| Compound | Symmetry | Case | Method | Remark | Result | measured |
|---|---|---|---|---|---|---|
| HfSnO4 | Cmmm, no. 65 | - | DFT-LDA | - | theoretical widest gap near the Fermi level 2.261 eV; theoretical gap between filled and empty levels 2.261 eV | - |
| MoWSeTe3 | P3m1, no. 156 | neutral Mo antisite on the Te site (MoTe) (site 2 of 3), 24 atoms/cell | rev-vdW-DF2 | - | mean outward shift of the defect site's first shell of neighbours -0.282 Å; largest shift of a host atom 0.300 Å | - |
| TaYSi2 | Pmc21, no. 26 | - | GGA-PBEsol | - | volume 17.4 Å³/atom | - |
| θ-CuAl2 | - | Pt replacing Cu (PtCu), on 1 of 8 sublattice sites | GGA-PBEsol | - | substitution energy -1.72 eV | - |
| Al3B2P5 | Cm, no. 8 | S replacing P (SP) (next to 1 Al and 3 B), on 1 of 15 sublattice sites | LAK | - | largest spin moment on one atom 0.296 μB | - |
| VCoSi | Pnma | (100) surface, 5.9 Å film | GGA-PBEsol | - | work function 4.87 eV | - |
| (10-10)-oriented anti-CdI2-type Ta2C surface | - | t_film = 13.5 Å | GGA-PBEsol | - | work function 3.71 eV | - |
| (10-10)-oriented Mn2Ta Laves phase surface | - | t_film = 12.3 Å | GGA-PBEsol | doubtful | density of states within about 0.2 eV of the Fermi level 1.462 states/eV per atom | - |
| BaSrZr2O6 | I-42m | - | GGA-PBEsol | - | volume 14.2 Å³/atom | - |
| Ba2OI2 | Ibam, no. 72 | Se replacing I (SeI), 12.5% Se substitution | HSE06@PBE | - | theoretical widest gap near the Fermi level 2.210 eV; theoretical gap between filled and empty levels 1.640 eV; net spin moment of the cell 1 μB; largest spin moment on one atom 0.290 μB | - |
| (010)-oriented KNO3 phase IV surface | - | t_film = 5.3 Å | HSE | - | electron affinity 1.91 eV | - |
| BC2N | P2221, no. 17 | - | HSE06@PBE | - | theoretical band gap 3.39 eV | BC2N (phase not stated): band gap 2.0 eV |
| ZrO2 | - | (010) film, about 10 Å thick, with S for the outermost O | r²SCAN | - | electron affinity 4.68 eV | - |
| Zn2SeS | P-4m2, no. 115 | As replacing S (AsS), on 1 of 8 sublattice sites | r²SCAN | - | lattice constant a 3.920 Å; lattice constant c 5.532 Å; mean distance from the doped site to its 4 nearest neighbours 2.390 Å; change in volume per atom 0.770 % | - |
| (0001)-oriented AgLi2Ge surface | R-3m, no. 166 | t_film = 14.4 Å | r²SCAN | - | surface energy 0.54 J/m2 | - |
| (0001)-oriented hexagonal close-packed Y surface | - | t_film = 8.4 Å | DFT-LDA | - | density of states within about 0.2 eV of the Fermi level 1.899 states/eV per atom | - |
| Mo2Nb2SeS5 | Pm, no. 6 | - | GGA-PBE | - | formation energy -0.89 eV/atom | - |
| monoclinic In2Ge2O7 | - | - | GGA-PBE | - | volume 13.5 Å³/atom | volume 12.73 Å³/atom (300 K, diffraction) |
| KLiTa2O6 | R3 | - | r²SCAN | - | formation energy -2.88 eV/atom | - |
| (11-20)-oriented hexagonal CdS surface | - | t_film = 8.4 Å | revPBE | doubtful: it includes the strain energy of another functional's geometry | surface energy 0.31 J/m2 | - |
| (010)-oriented MoW2Ge3Si3 surface | Cm, no. 8 | t_film = 9.3 Å | rev-vdW-DF2 | doubtful: it includes the strain energy of another functional's geometry | surface energy 2.20 J/m2 | - |
| Cr5P4I4 | P3m1, no. 156 | - | r²SCAN | - | density of states within about 0.4 eV of the Fermi level 0.257 states/eV per atom; spin polarisation near the Fermi level 60.46 %; largest spin moment on one atom 2.756 μB | - |
| Al2PtLi | Fm-3m, no. 225 | neutral Al vacancy (VAl), relative to the pure elements, supercell of 32 atoms | PET-MAD-S 1.6 (machine-learned potential) | - | formation energy 1.46 eV | - |
| Zr2Si | I4/mcm, no. 140 | - | PBEsol+SOC | - | density of states within about 0.4 eV of the Fermi level 0.568 states/eV per atom | - |